Simulation summary

LiInB2Si2 (P-3m1), at 3 GPa / PBE / volume per atom: 14.4 Å³/atom
B20 RuSi, under biaxial strain of +3.6% in the (001) plane / SevenNet-0 (machine-learned potential) / volume per atom: 13.3 Å³/atom
hexagonal CrMoCN (P-6m2, no. 187) / r²SCAN / volume per atom: 9.2 Å³/atom
smithsonite (ZnCO$_{3}$) / PBE / volume per atom: 9.9 Å³/atom [experimental value: volume = 9.39 Å³/atom (diffraction)]
orthorhombic HfNbTi$_{2}$O$_{8}$ (Pmmm, no. 47) / PBEsol / volume per atom: 11.2 Å³/atom
rhombohedral SiC (R3m, no. 160), pressure: 9 GPa / PET-MAD-S 1.6 (machine-learned potential) / volume per atom: 10.1 Å³/atom [experimental value: SiC (P3m1) at ambient pressure: volume = 10.34 Å³/atom (diffraction)]
trigonal Cd$_{2}$ZnS$_{3}$ (P3m1, no. 156) / PET-MAD-S 1.6 (machine-learned potential) / volume per atom: 23.3 Å³/atom
InGaS3 (R-3) / MACE-MPA-0 (machine-learned potential) / volume per atom: 20.7 Å³/atom
BaSrCaMgSi2O8 (P3m1), +1.5% uniaxial strain along [0001] / PET-OMAD-S (machine-learned potential) / volume per atom: 12.8 Å³/atom
rhombohedral Cu$_{2}$F$_{3}$ (R-3c, no. 167) / WC / volume per atom: 11.6 Å³/atom
RbK2VO3 (P213) / PBE+U / volume per atom: 24.1 Å³/atom
vacancy-ordered double perovskite Rb2SnBr6 (Fm-3m), -1.5% biaxial strain in the (001) plane / PBEsol / volume per atom: 32.8 Å³/atom
monoclinic Ta$_{4}$Ti$_{3}$C$_{7}$ (Cm, no. 8) / PBEsol / volume per atom: 10.6 Å³/atom
rhombohedral PbMg$_{3}$S$_{4}$ (R3m, no. 160), pressure: 3 GPa / r²SCAN / volume per atom: 23.9 Å³/atom
hexagonal IrCo$_{3}$ (P-6m2, no. 187) / SevenNet-0 (machine-learned potential) / volume per atom: 12.2 Å³/atom
Cu2WS4 (P-42m), -1.5% biaxial strain in the (001) plane / PET-OMAD-S+D3(BJ) (machine-learned potential) / volume per atom: 19.1 Å³/atom
Cs2CuAsBr6 (Fm-3m) / PBE / volume per atom: 31.7 Å³/atom
tetragonal Na$_{6}$AsPSe$_{8}$ (P-4, no. 81), under biaxial strain of +1.5% in the (001) plane / MACE-MPA-0 (machine-learned potential) (remark: doubtful) / volume per atom: 26.3 Å³/atom
orthorhombic HfTiSi$_{4}$ (Amm2, no. 38), uniaxially strained by +0.75% along [100] / PET-OMAD-S (machine-learned potential) / volume per atom: 15.0 Å³/atom
monoclinic CuBiBr$_{2}$I$_{2}$ (P2/m, no. 10), pressure: 1.5 GPa / PET-OMAD-S+D3(BJ) (machine-learned potential) / volume per atom: 27.6 Å³/atom
tetragonal MnFe$_{2}$Co$_{2}$Ni$_{7}$ (P-4m2, no. 115) / vdW-DF-cx / volume per atom: 10.7 Å³/atom
AuCu3-type MgPd$_{3}$ / PBE / volume per atom: 15.9 Å³/atom
tetragonal Mg$_{5}$LaY$_{4}$ (P4/mmm, no. 123), uniaxially strained by -1% along [100] / PBE / volume per atom: 28.1 Å³/atom
rhombohedral Mg$_{2}$Zn$_{3}$S$_{4}$Se (R3m, no. 160), uniaxially strained by +1.5% along [11-20] / PET-OMat-S (machine-learned potential) / volume per atom: 22.2 Å³/atom
trigonal ZrGeSi$_{2}$O$_{8}$ (P3m1, no. 156) / PBEsol / volume per atom: 21.0 Å³/atom
trigonal Pt$_{2}$S$_{2}$SeTe (P3m1, no. 156) / rVV10 / volume per atom: 21.9 Å³/atom
orthorhombic HfZrW$_{2}$Cr$_{2}$ (Imm2, no. 44) / SevenNet-0 (machine-learned potential) / volume per atom: 16.9 Å³/atom
tetragonal Ca$_{2}$Cd$_{6}$SiGe (P4mm, no. 99) / PBEsol / volume per atom: 23.0 Å³/atom
monoclinic HfTiO$_{4}$ (Pc, no. 7), uniaxially strained by +2.4% along [010] / PBE / volume per atom: 11.1 Å³/atom
tetragonal ZnIn$_{2}$Se$_{4}$ (I-4, no. 82), under biaxial strain of +2% in the (001) plane / PBEsol / volume per atom: 27.5 Å³/atom [experimental value: unstrained ZnIn2Se4 (I-4): volume = 26.60 Å³/atom (diffraction)]
Ti3Co3GeSi2 (P-62m), +1.6% biaxial strain in the (0001) plane / PBE / volume per atom: 13.5 Å³/atom
HgCdSTe (R3m), at 2 GPa / Stillinger-Weber (force field) / volume per atom: 27.9 Å³/atom